Simulation summary

r²SCAN predicts that intermetallic TiIr3 [No. 139] has a calculated band gap of 0.00 eV.
GGA-PBEsol gives zinc-blende GaP [F-43m] (-0.8% biaxial strain in the (001) plane) a hole mass (harmonic mean over directions) of 0.210 m_e, an energy relative to the unstrained cell of 1.267 meV/atom and a mean in-plane stress, positive in tension of -1.167 GPa. Experiment gives unstrained GaP (F-43m) a hole mass of 0.5 m_e (mean value).
GGA-PBEsol predicts that antiperovskite Sc3InC [Pm-3m] (on the lattice of Sc3AlC) has a density of states within about 0.2 eV of the Fermi level of 0.149 states/eV per atom.
PET-MAD-S 1.6 (machine-learned potential) gives niccolite (NiAs) (external pressure of 5 GPa) a volume of 13.6 Å³/atom. Experimentally, NiAs (P63/mmc) at ambient pressure has a volume of 14.07 Å³/atom (diffraction).
r²SCAN predicts that tetragonal PbTiO3 [No. 99] has a calculated smallest direct gap of 2.946 eV.
PET-OMAD-S (machine-learned potential) predicts that intermetallic TaMo [No. 221] has a shear modulus (Hill average) of 53.22 GPa, a Young's modulus (Hill average) of 147.5 GPa, a highest zone-centre vibration of the computed cell of 226.3 cm⁻¹, an energy of mixing from Mo and Ta in the Im-3m structure of -171.0 meV/atom, a Poisson's ratio (Hill average) of 0.386 and a longitudinal speed of sound in a polycrystal of 4.503 km/s.
SCAN gives rock-salt ZrC [No. 225] a calculated band gap of 0.00 eV.
PW91 gives hcp Pb a calculated band gap of 0.00 eV. Experimentally, Pb (Fm-3m) has a band gap of 0 eV (a metal, no gap).
WC predicts that sodium nitride (NaN3) [No. 166] (R3m symmetry prior to optimization) has a volume of 14.6 Å³/atom.
GGA-PBEsol predicts that Heusler ScPd2Sn has a bulk modulus of 142 GPa.
GW (G₀W₀@PBE) gives YScGaN3 [P3m1] a calculated band gap of 1.53 eV.
GGA-PBE predicts that intermetallic In3Sn [No. 139] (remark: doubtful: it includes the strain energy of another functional's geometry) has an energy of formation of 0.02 eV/atom.
r²SCAN gives B2 HfRu [Pm-3m] (on the lattice of LuRu) a calculated band gap of 0.00 eV.
optB86b-vdW gives intermetallic V3Sn [No. 223] (lattice parameters set to V3Ge values) a density of states within about 0.2 eV of the Fermi level of 1.387 states/eV per atom and a largest spin moment on one atom of 0.000 μB.
GGA-PBEsol gives rock-salt NbC a volume of 11.0 Å³/atom. Experimentally, NbC (Fm-3m) has a volume of 11.16 Å³/atom (diffraction).
r²SCAN predicts that SrCd [Pm-3m] has a density of states within about 0.2 eV of the Fermi level of 0.710 states/eV per atom, a mean Fermi velocity of 6.140 10⁵ m/s, a Drude plasma energy (mean over directions) of 5.193 eV and a resistivity times mean free path, ρλ (mean over directions) of 13.81 10⁻¹⁶ Ω m².
GGA-PBEsol gives Ca3NSb [Pm-3m] (+3.6% uniaxial strain along [001]) a density of 3.749 g/cm³, a mean distance to the nearest neighbour of 2.605 Å, a shortest distance from N to its first shell of neighbours of 2.387 Å, a longest distance from N to its first shell of neighbours of 2.487 Å and a mean transverse strain of -0.548 %.
LDA predicts that Zr3WN4 [Pm-3m] (remark: doubtful: it includes the strain energy of another functional's geometry) has an energy of formation of -1.68 eV/atom.
r²SCAN predicts that AuCu3-type LaPd3 (under biaxial strain of -2.4% in the (001) plane) has a volume of 18.1 Å³/atom. In experiments on unstrained LaPd3 (Pm-3m), the volume is 18.89 Å³/atom (diffraction).
LDA gives L12 YIn3 (external pressure of 6 GPa) (remark: doubtful) a mean Fermi velocity of 6.861 10⁵ m/s.
GW (G₀W₀@PBE) predicts that galena (PbS) has a calculated band gap of 0.77 eV. In experiments on it, the band gap is 0.41 eV (direct).
GGA-PBEsol gives zinc-blende SiGe [No. 216] (ε_biax = -1.5% in the (001) plane, all other strains zero) a calculated band gap of 0.33 eV. In experiments on Si0.5Ge0.5 (alloy, amorphous), the optical gap is 1.45 eV (film, hydrogenated a-Si,Ge:H, about 50 at.% Ge, glow discharge, Tauc plot).
LDA (VWN) gives Al1 Ba1 Ge1 H1 [No. 156] (under biaxial strain of -1% in the (0001) plane) (remark: doubtful) a hole mass (harmonic mean over directions) of 0.489 m_e.
GGA-PBEsol gives zircon-type LuVO4 [No. 141] a density of 6.319 g/cm³, a mean distance to the nearest neighbour of 1.798 Å, a lattice constant a of 7.018 Å, a lattice constant c of 6.187 Å and a mean distance from the V site to its 4 nearest neighbours of 1.709 Å. In experiments on it, the density is 6.266 g/cm³ (zircon-type, single crystal, 296 K, X-ray density, single-crystal X-ray diffraction) and a = 7.027, c = 6.231 Å (295 K, powder XRD).